- tetragonal tin monoxide, Y atom occupying a Sn lattice site, sublattice concentration 1/16: rVV10 electronic DOS in a window of about ±0.4 eV centered on the Fermi energy 0.120 states/eV per atom
- Ba2Ag3GaAl4 (P-4m2): HSE06 hybrid DFT electronic DOS in a window of about ±0.4 eV centered on the Fermi energy 0.484 states/eV per atom
- tetragonal LaMnGe (P4/nmm): DFT-LDA electronic DOS in a window of about ±0.4 eV centered on the Fermi energy 0.965 states/eV per atom, spin polarization near the Fermi level -23.84 %, maximum spin magnetic moment on a single atom 3.909 μB [experiment: ordered moment = 3.58 μB (for Mn, 2 K, neutron powder diffraction)]
- tetragonal CaRhCoP₂ (I4̄m2), neutral P-on-Rh antisite defect, periodic cell with 25 atoms: DFT (PBEsol) electronic DOS in a window of about ±0.4 eV centered on the Fermi energy 0.574 states/eV per atom, spin polarization near the Fermi level 1.63 %, total magnetization of the cell 1.217 μB, maximum spin magnetic moment on a single atom 0.563 μB
- orthorhombic RuIr₃Si₂ (Pmc2₁), Ni atom occupying a Si lattice site (10-fold site), dopant: Ni, 25%: r2SCAN+SOC electronic DOS in a window of about ±0.4 eV centered on the Fermi energy 0.741 states/eV per atom
- trigonal Sn₄S₃SeTe₄ (P3m1): r2SCAN+rVV10 electronic DOS in a window of about ±0.4 eV centered on the Fermi energy 0.256 states/eV per atom
- FeCoPdNi (P4mm): DFT (PBEsol) electronic DOS in a window of about ±0.4 eV centered on the Fermi energy 1.052 states/eV per atom, spin polarization near the Fermi level -67.06 %, maximum spin magnetic moment on a single atom 2.778 μB
- Ag7Al (Pmmm), Pb substituting for Ag (site 3 of 4), 1 in 28: r2SCAN meta-GGA electronic DOS in a window of about ±0.4 eV centered on the Fermi energy 0.271 states/eV per atom
- trigonal TiNbWN₃ (P3m1): BEEF-vdW electronic DOS in a window of about ±0.4 eV centered on the Fermi energy 0.302 states/eV per atom
- Ag7In (Fm-3m): r2SCAN meta-GGA electronic DOS in a window of about ±0.4 eV centered on the Fermi energy 0.230 states/eV per atom
- tetragonal V₅S₄ (I4/m), Sb atom occupying a vanadium lattice site (12-fold site), sublattice concentration 1/15: SG4 electronic DOS in a window of about ±0.4 eV centered on the Fermi energy 0.781 states/eV per atom
- Ca2AgCu3P4 (P-4m2): HSE06 hybrid DFT electronic DOS in a window of about ±0.4 eV centered on the Fermi energy 0.241 states/eV per atom